First-principles data

crystal & space group & case & experiment & functional & remark & result \\
\hline
EuCoInSn3 & Cmmm & - & - & PBE+U & - & formation energy from the elements -0.2 eV atom⁻¹ \\
Sb$_{2}$Se$_{2}$Te & R-3m & +3% biaxial strain in the (0001) plane & - & PBE+D3 & - & lowest Γ-point phonon frequency excluding acoustic modes (imaginary reported as negative) 54.42 cm^-1 \\
niobium arsenide (NbAs) & I4$_{1}$md & on the lattice of NbP & - & PET-OMAD-S (machine-learned potential) & - & lowest Γ-point phonon frequency excluding acoustic modes (imaginary reported as negative) 159.0 cm^-1 \\
calcium cerium tungsten sulfide (Ca$_{2}$CeWS$_{6}$) & P4/mmm & - & - & DFT-PBEsol & - & formation energy from the elements -1.1 eV atom⁻¹ \\
MnFe$_{4}$Co$_{2}$Ni$_{3}$ intermetallic & P4mm & - & - & DFT (r2SCAN) & - & magnetic moment per atom 2.0 μB per atom \\
Ga$_{2}$BAl$_{3}$N$_{6}$ & P31m & - & - & DFT-PBEsol & - & conduction-band effective mass 0.29 mₑ \\
CuAu-ordered InAgSe$_{2}$ & P-4m2 & - & InAgSe2 (chalcopyrite, I-42d): band gap 1.22 eV (13 K, optical absorption) & r2SCAN+rVV10 & doubtful: the gap is so narrow that the bands may be crossed or inverted & calculated direct band gap 0.141 eV \\
lead aluminum niobium oxide (Pb$_{2}$AlNbO$_{6}$) & P4/mmm & +3% uniaxial strain along [110], other dimensions held & - & DFT-PBE & - & calculated direct band gap 0.961 eV \\